First-principles data

Compound, Symmetry, System, Theory, Remark, Result, lab value
Ir3Sn7, No. 229, -, LDA, -, mean atomic volume 20.2 Å³ per atom, volume 20.45 Å³/atom (diffraction)
zinc selenide, No. 164, wavelength: 589, "HSE06 with independent particles, at 589 nm", -, refractive index n at 589 nm from the HSE06 band structure (below the direct band gap) 2.15; birefringence Δn at 589 nm from the HSE06 band structure (for a photon energy below the direct gap) 0.106, -
MoGaGe, Fdd2, (111) surface, r2SCAN, -, ΔE_ads of undissociated CO at the r²SCAN level -1.60 eV, -
Ag4TiGe3Te8, No. 166, -, r2SCAN, -, incompressibility 59 GPa, -
rock-salt CaS, Fm-3m, -, r2SCAN, -, crystal density 2.59 g/cc; E_coh 4.98 eV atom⁻¹, "density 2.6 g/cm³ (cubic), cohesive energy 925 kJ/mol (heats of formation)"
Rb7Ce4GdS12, No. 10, -, r²SCAN+rVV10, the magnetic order is undecided, magnetic moment per atom 0.38 μB/atom, -
Mg6Rh, Cmcm, "neutral Rh vacancy, Rh-rich", r2SCAN, -, formation energy 2.13 eV, -
SrZr2CN2, No. 164, -, r2SCAN, -, crystal density 6.10 g/cc; E_coh 6.40 eV atom⁻¹; electronic DOS g(E_F) 0.07 per eV per atom, -
(001) Nb3O4N2 surface, No. 140, -, r2SCAN, -, γ_surf 0.36 J/m², -
Sc3TiC2, No. 166, dilute solid solution of oxygen, r2SCAN, -, C-site substitutional solution enthalpy of O -7.01 eV; C-site substitutional solution enthalpy of O at solute saturation -0.16 eV; misfit volume of substitutional oxygen on the carbon sublattice -5.9 Å3, -
Cu2O3, Fdd2, "(111) surface, another cut", r²SCAN+U+rVV10, may be polar, γ_surf 1.05 J/m², -
NaNdMnWO6, Pc, -, HSE06, -, mean atomic volume 12.3 Å³ per atom, -
Sc3Te4, No. 65, -, r²SCAN+rVV10, -, magnetic moment per atom 0.00 μB/atom, -
KCuZnTiSe3S, No. 40, phosphorus atom occupying a sulfur lattice site, "r²SCAN, against HSE06's band edges", -, "deepest defect transition level, from the nearer of the VBM and CBM 0.68 eV; acceptor energy level E_A measured from the top of the valence band 0.68 eV; defect capture barrier E_b (classical) 0.79 eV; acceptor-related emission peak energy 1.27 eV", -
Th7UCo4Si10, No. 38, -, r2SCAN, -, formation energy per atom -0.66 eV atom⁻¹, -
Li3LaAs2, No. 31, -, r2SCAN, -, formation energy per atom -1.10 eV atom⁻¹, -
Ag3CuAl4Ge4S16, No. 81, -, HSE06, -, mean atomic volume 22.4 Å³ per atom, -
(101) Cu2ZnSiTe4 surface, No. 82, -, r2SCAN, -, γ_surf 0.39 J/m², -
ZrTiFeNiSb2, No. 160, -, r²SCAN+rVV10, -, elastic shear modulus 82 GPa; elastic modulus (E) 206 GPa, -
Hf4TaC4N, No. 87, -, r2SCAN, -, crystal density 13.23 g/cc; formation energy with respect to competing phases 46 meV/atom; E_coh 8.05 eV atom⁻¹; electronic DOS g(E_F) 0.22 per eV per atom, -
Ba3AcMnFeTi2O12, No. 141, -, r2SCAN, -, maximum on-site magnetic moment 3.90 Bohr magnetons; net magnetization 0.00 T; energetic preference for ferromagnetism over the lowest-lying alternative ordering -14 meV per magnetic atom, -
Ti4Bi3O2, No. 123, -, r2SCAN, -, crystal density 7.12 g/cc; formation energy with respect to competing phases 96 meV/atom; E_coh 4.73 eV atom⁻¹; electronic DOS g(E_F) 0.46 per eV per atom, -
CuHf4S8, No. 51, -, HSE06, -, calculated band gap 0.00 eV, -
Y2AlCr2F15, No. 32, -, HSE06, -, calculated minimum vertical gap between the valence and conduction bands 5.22 eV, -
AgPb2Nb3O10, Imm2, -, HSE06, -, calculated band-gap energy (incl. SOC) 2.52 eV, -
Y4ThN5, No. 87, -, r2SCAN, -, magnetic moment per atom 0.00 μB/atom, -
(20-1) Ti19N21 surface, No. 8, -, r2SCAN, -, γ_surf 1.64 J/m², -
Hf4TlInPbB2N, R3m, -, r2SCAN, -, elastic shear modulus 76 GPa; elastic modulus (E) 185 GPa, -
ordered Mg0.6Zn0.4O, No. 12, -, r2SCAN, -, crystal density 4.98 g/cc; formation energy with respect to competing phases 38 meV/atom; E_coh 4.63 eV atom⁻¹, -
Li4PtAg4Sn3, No. 157, -, r2SCAN, -, magnetic moment per atom 0.00 μB/atom, -
TiSi8N12, P21/m, (301) surface, r2SCAN, -, γ_surf 2.37 J/m², -
Na6LiAl3Ge2O12, No. 7, -, r2SCAN, -, mean atomic volume 12.6 Å³ per atom, -